We ran WC on L12 Mn₃Ge ((111) biaxial strain, ε_∥ = +1.6%, ε_⊥ = 0) and found that its density of states within about 0.2 eV of the Fermi level is 1.157 states/eV per atom, its mean Fermi velocity is 1.381 10⁵ m/s, its spin polarisation near the Fermi level is -58.22 % and its largest spin moment on one atom is 2.410 μB. As measured, unstrained Mn3Ge (Pm-3m) has an ordered moment of 0.87 μB (powder, for Mn, saturation magnetisation per Mn).